crystal	space group	system	functional	computed electronic band gap [eV]	expt.
Y3AsS2	Immm, #71	(100) face, 7.9 Å film	HSEsol	0.0	-
Ti4Mo	P2_1/m, #11	(100) face, 8.9 Å film	HISS	0.0	-
Ca6SeTe5	C2/m, #12	-	LDA	1.6	-
TaWN	P3m1, #156	(11-20) face, 7.6 Å film	PBEsol	0.0	-
Sc3Te2Se2	C2/m	(110) surface, 11.1 Å film	HISS	0.0	-
GaTaO4	C2/m, #12	(100) face, 12.0 Å film	HSE06	3.3	bulk GaTaO4 (P2/c): band gap 4.61 eV (powder, diffuse reflectance)
CaYRhGa	Amm2, #38	(010) face, 4.0 Å film	HSE12s	0.0	-
pyrochlore Lu2Sn2O7	-	-	HSE03	4.1	-